Simulation summary

Task: estimate the PBE0 result for a Pt-for-Cu substitution in CuC2N3 (space group Cmcm, no. 63) (1 out of 6).
Answer: computed largest gap near EF 1.584 eV and computed energy gap between occupied and unoccupied states 0.000 eV

Task: estimate the HSE06+D3(BJ) result for γ-GaSe.
Answer: computed largest gap near EF 1.704 eV and computed energy gap between occupied and unoccupied states 1.704 eV
Experiment gives GaSe (R3m) a band gap of 2.1 eV (Photoluminescence).

Q: What does PBEsol give for Si substituting for P in Sr2PAt (space group R-3m) (1 in 7)?
A: The computed largest gap near EF is 0.829 eV and the computed energy gap between occupied and unoccupied states is 0.000 eV.

Task: estimate the PBEsol result for Ge substituting for Si in SiN2 (space group Pa-3) (1 in 8).
Answer: computed largest gap near EF 4.204 eV and computed energy gap between occupied and unoccupied states 4.204 eV

Q: What does HSE06 give for a Se-for-S substitution (next to 2 Au) in LaAuS2 (space group Pc, no. 7) (1 out of 16)?
A: The computed largest gap near EF is 2.619 eV and the computed energy gap between occupied and unoccupied states is 2.619 eV.

Q: What does HSE06 give for a Si-for-P substitution (site 2 of 2) in Al7P4As3 (space group R3, no. 146) (1 out of 12)?
A: The computed largest gap near EF is 1.819 eV and the computed energy gap between occupied and unoccupied states is 0.000 eV.

Q: What does r2SCAN give for a Cd-for-Hg substitution in wurtzstannite Cu2HgGeS4 (1 out of 4)?
A: The computed largest gap near EF is 0.447 eV and the computed energy gap between occupied and unoccupied states is 0.447 eV.
Experiment gives undoped Cu2HgGeS4 (high-temperature orthorhombic, Pmn21) a band gap of 1.6 eV.

Task: estimate the DD-r2SCANH result for Cd2AlBiO6 (space group R3, no. 146) (remark: doubtful).
Answer: computed largest gap near EF 2.820 eV

Q: What does evGW0@r2SCAN give for a Bi-for-Ba substitution (10-fold site) in Ba3SiO5 (space group I4/mcm, no. 140) (1 out of 12)?
A: The computed largest gap near EF is 2.648 eV and the computed energy gap between occupied and unoccupied states is 2.648 eV.

Q: What does LDA+U give for an Ag-for-Cd substitution in CdCrF6 (space group R-3, no. 148) (1 out of 4)?
A: The computed largest gap near EF is 1.367 eV and the computed energy gap between occupied and unoccupied states is 0.000 eV.

Task: estimate the RS-DDH result for As substituting for S in Mg3S2Se (space group Immm) (1 in 18) (remark: doubtful: the run may have ended in a false, metastable or unconverged electronic or spin state).
Answer: computed largest gap near EF 1.778 eV and computed energy gap between occupied and unoccupied states 0.000 eV

Task: estimate the HSE06 result for a vanadium-for-Te substitution in double perovskite NaMgLaTeO6 (1 out of 4).
Answer: computed largest gap near EF 2.572 eV, computed energy gap between occupied and unoccupied states 1.435 eV, net spin magnetization integrated over the cell 1 Bohr magnetons and largest atomic spin magnetic moment 0.578 Bohr magnetons

Task: estimate the WC result for BeCu2I4 (space group I-42m, no. 121).
Answer: computed largest gap near EF 1.825 eV and computed energy gap between occupied and unoccupied states 1.825 eV

Q: What does DD-r2SCANH give for MoO2 (space group R3m, no. 160)?
A: The computed largest gap near EF is 1.136 eV and the computed energy gap between occupied and unoccupied states is 1.136 eV.

Task: estimate the HSE06 result for Cd7ZnS8 (space group Imm2, no. 44).
Answer: computed largest gap near EF 1.216 eV and computed energy gap between occupied and unoccupied states 1.216 eV

Q: What does vdW-DF-cx give for a Hf-for-Y substitution in a sheet of YI3 (1 out of 8)?
A: The computed largest gap near EF is 2.576 eV and the computed energy gap between occupied and unoccupied states is 0.136 eV.

Task: estimate the HSE06 result for Ca2AlBiO6 (space group P21/c) (remark: doubtful: the result may have an error that comes from the set-up or the analysis).
Answer: computed largest gap near EF 3.472 eV

Q: What does DD-r2SCANH give for a Pb-for-Al substitution in BeAl2SiN4 (space group I-42m, no. 121) (1 out of 16)?
A: The computed largest gap near EF is 3.075 eV, the computed energy gap between occupied and unoccupied states is 2.109 eV, the net spin magnetization integrated over the cell is 1 Bohr magnetons and the largest atomic spin magnetic moment is 0.174 Bohr magnetons.

Q: What does HSE06 give for a Br-for-S substitution in zinc-blende BeS (doped with 6.25% bromine)?
A: The computed largest gap near EF is 3.436 eV and the computed energy gap between occupied and unoccupied states is 0.000 eV.
Measurements on undoped BeS (F-43m) find a band gap of 5.5 eV.

Q: What does DD-RSH-CAM give for InGa2P3 (space group R3, no. 146)?
A: The computed largest gap near EF is 1.827 eV and the computed energy gap between occupied and unoccupied states is 1.827 eV.

Q: What does HSE06 give for In3Ga2AlSb6 (space group P2)?
A: The computed largest gap near EF is 0.588 eV and the computed energy gap between occupied and unoccupied states is 0.588 eV.

Q: What does rMS-RPBEl give for a Li-for-Zn substitution in Cd3ZnSe4 (space group P-43m, no. 215) (1 out of 4)?
A: The computed largest gap near EF is 1.208 eV and the computed energy gap between occupied and unoccupied states is 0.000 eV.

Q: What does HLE17 give for SnAl4O7 (space group Pmn2_1, no. 31)?
A: The computed largest gap near EF is 4.558 eV and the computed energy gap between occupied and unoccupied states is 4.558 eV.

Task: estimate the N12-SX result for Cd2Zn3Te5 (space group Cm, no. 8).
Answer: computed largest gap near EF 1.791 eV and computed energy gap between occupied and unoccupied states 1.791 eV
Experimentally, Cd0.4Zn0.6Te (alloy, zincblende, F-43m) has an optical gap of 1.7 eV (film, direct, thermally evaporated, annealed at 400 C in Ar, UV-VIS-NIR spectroscopy).

Q: What does HSE06 give for TiMnO4 (space group Cccm)?
A: The computed largest gap near EF is 3.034 eV, the computed energy gap between occupied and unoccupied states is 3.034 eV and the largest atomic spin magnetic moment is 2.733 Bohr magnetons.

Task: estimate the DSH result for In2Al4P5Sb (space group P3m1, no. 156).
Answer: computed largest gap near EF 1.120 eV and computed energy gap between occupied and unoccupied states 1.120 eV

Q: What does DD-RSH-CAM give for a S-for-Se substitution in Cs2NbSeCl5 (space group I4mm, no. 107) (1 out of 4)?
A: The computed largest gap near EF is 4.148 eV and the computed energy gap between occupied and unoccupied states is 4.148 eV.

Q: What does HSE06 give for Cl substituting for Te (next to 1 Cd, 2 Hg and 1 Mg) in MgCd2HgTe4 (space group Pm) (1 in 16)?
A: The computed largest gap near EF is 1.280 eV and the computed energy gap between occupied and unoccupied states is 0.000 eV.

Task: estimate the HLE16 result for O1-NiO2 (space group P-3m1).
Answer: computed largest gap near EF 1.011 eV and computed energy gap between occupied and unoccupied states 1.011 eV

Task: estimate the r2SCAN result for RbKPb2I6 (space group R3, no. 146).
Answer: computed largest gap near EF 2.335 eV and computed energy gap between occupied and unoccupied states 2.335 eV

Task: estimate the r2SCAN result for a Ga-for-Al substitution (next to 1 As and 3 Sb) in InAl3AsSb3 (space group Pm, no. 6) (1 out of 12).
Answer: computed largest gap near EF 0.547 eV and computed energy gap between occupied and unoccupied states 0.547 eV

Q: What does HSE06 give for ZnCN2 (space group R-3m)?
A: The computed largest gap near EF is 3.408 eV and the computed energy gap between occupied and unoccupied states is 3.408 eV.
Experiment gives ZnCN2 (I-42d) a band gap of 4.32 eV (indirect gap).